{"formula": "hexagonal close-packed Re", "experiment": "volume 14.71 Å³/atom (diffraction)", "xc": "r2SCAN, at 300 K with vibrations", "cell volume per atom [A^3/atom]": 14.8}
{"formula": "Ni2SiO4", "sg": "#227", "experiment": "C44 106 GPa (single crystal, 293 K, Brillouin spectroscopy)", "xc": "optB88-vdW", "single-crystal elastic constant C33 [GPa]": 337, "single-crystal elastic constant C44 [GPa]": 86.5, "single-crystal elastic constant C66 [GPa]": 86.5}
{"formula": "diaspore (AlO(OH))", "xc": "PBE+D3", "computed band-gap energy [eV]": 5.83}
{"formula": "B1 SrO", "experiment": "highest zone-centre phonon 224.2 cm⁻¹ (TO mode)", "xc": "LDA", "remark": "without LO-TO splitting", "highest-frequency Γ mode without LO–TO splitting [cm⁻¹]": 216}
{"formula": "BaGa2Si2O8", "sg": "#15", "xc": "PBEsol", "E_f [eV atom⁻¹]": -2.60}
{"formula": "K2Mn(SO4)2·2H2O", "sg": "#2", "xc": "r2SCAN+U", "spin magnetic moment of Mn [μB]": 4.29}
{"formula": "rock-salt BaO", "sg": "#225", "experiment": "highest zone-centre phonon 146 cm⁻¹ (infrared TO mode)", "xc": "PBEsol", "remark": "without LO-TO splitting", "highest-frequency Γ mode without LO–TO splitting [cm⁻¹]": 77}
{"formula": "tetragonal BiOCl", "xc": "LDA", "remark": "without LO-TO splitting", "highest-frequency Γ mode without LO–TO splitting [cm⁻¹]": 477}
{"formula": "SrIn2As2", "sg": "#194", "xc": "revPBE", "E_f [eV atom⁻¹]": -0.59}
{"formula": "Be", "sg": "#194", "experiment": "volume 8.11 Å³/atom (diffraction)", "xc": "r2SCAN, at 300 K with vibrations", "cell volume per atom [A^3/atom]": 8.1}
{"formula": "elpasolite Cs2NaFeCl6", "experiment": "a = 10.34 Å (300 K, diffraction)", "xc": "HSEsol", "cell parameter a [angstrom]": 10.254}
{"formula": "cuprostibite (Cu2Sb)", "experiment": "volume 16.28 Å³/atom (diffraction)", "xc": "r2SCAN+D3", "cell volume per atom [A^3/atom]": 15.7}